Q: What does r2SCAN give for CrCoCu2O4 in C2/m (-2.4% biaxial strain in the (001) plane)?
A: The volume is 10 Å³ per atom.

Task: estimate the N12 result for Hg2Cd3S4Te in Imm2 (at 4 GPa).
Answer: volume 25 Å³ per atom

Q: What does HSE06 give for Al2GaInSb4 in I-4?
A: The volume is 31 Å³ per atom.

Task: estimate the PBEsol result for Al2GaInN4 in P-42m (at 10 GPa).
Answer: volume 11 Å³ per atom

Task: estimate the r²SCAN+rVV10 result for AuPtNb2 in I4/mmm.
Answer: volume 17 Å³ per atom

Task: estimate the SevenNet-0 (machine-learned potential) result for Mn2Ge in P6_3/mmc.
Answer: volume 13 Å³ per atom

Task: estimate the r2SCAN result for Nb2Ta3 in R-3m.
Answer: volume 18 Å³ per atom

Q: What does PET-OMat-S+D3(BJ) (machine-learned potential) give for Al2GaN3 in Immm (at 6 GPa)?
A: The volume is 8 Å³ per atom.

In experiments on LaGe2Al2 (P-3m1), the volume is 22.43 Å³/atom (diffraction).
Task: estimate the PBEsol result for LaGe2Al2 in I4/mmm.
Answer: volume 20 Å³ per atom

Q: What does LAK give for ScRhNiIn in F-43m?
A: The volume is 17 Å³ per atom.

Q: What does HSE06 give for ZrFe4Au in F-43m?
A: The volume is 15 Å³ per atom.

Task: estimate the SevenNet-0 (machine-learned potential) result for NbTiO4 in I-4m2 (-1% uniaxial strain along [001]).
Answer: volume 13 Å³ per atom

Q: What does r²SCAN+rVV10 give for InGeCrF6 in P3 (remark: doubtful)?
A: The volume is 16 Å³ per atom.

Q: What does PBEsol give for Ru2SrSiGe in I4mm (remark: doubtful: it relaxed to a cell whose proportions differ from the given one's by over 8%)?
A: The volume is 18 Å³ per atom.

Task: estimate the r2SCAN result for La3Ag2Mg4Ca3 in Imm2.
Answer: volume 29 Å³ per atom

Task: estimate the r²SCAN+rVV10+SOC result for Zn4YMg2 in I4/mmm.
Answer: volume 18 Å³ per atom

Q: What does mBEEF give for BaLa2Ag3 in P4/mmm?
A: The volume is 30 Å³ per atom.

Q: What does HISS give for PbZnTe2 in P-4m2?
A: The volume is 37 Å³ per atom.

Task: estimate the PBEsol result for AuBaGe in P6_3/mmc.
Answer: volume 27 Å³ per atom

Task: estimate the HSEsol result for Fe2Co3Sn in P-3m1.
Answer: volume 12 Å³ per atom

Q: What does HSE06+D3(BJ) give for In2Sb2Te3SSe2 in Pm?
A: The volume is 29 Å³ per atom.

Q: What does LDA give for Ta5W in P-3m1 (at 4 GPa)?
A: The volume is 16 Å³ per atom.

Q: What does r²SCAN+SOC give for W2NbHfC4 in Pmm2?
A: The volume is 11 Å³ per atom.

Q: What does rev-vdW-DF2 give for Ni2TiZrGe4 in P4mm (at 5 GPa)?
A: The volume is 15 Å³ per atom.

Q: What does r²SCAN+SOC give for HfWN2 in P-6m2?
A: The volume is 13 Å³ per atom.

Q: What does HISS give for Hf3Te2Se in R32?
A: The volume is 22 Å³ per atom.

Task: estimate the r²SCAN+D4 result for Ga2BiPO8 in Cmmm.
Answer: volume 10 Å³ per atom

Q: What does optPBE-vdW give for ZrLiRb2OF5 in I4mm?
A: The volume is 16 Å³ per atom.

In the lab, AlTaO4 (C2/m) shows a volume of 11.73 Å³/atom (diffraction).
Q: What does LDA give for AlTaO4 in P2/c?
A: The volume is 10 Å³ per atom.

In the lab, WN2 (R-3m) shows a volume of 13.18 Å³/atom (diffraction).
Task: estimate the MS1 result for WN2 in Fd-3m.
Answer: volume 26 Å³ per atom

Task: estimate the PBEsol result for NbTi3CN3 in P4mm.
Answer: volume 10 Å³ per atom

Task: estimate the r2SCAN result for Cu4PtCoSc6 in C2/m.
Answer: volume 17 Å³ per atom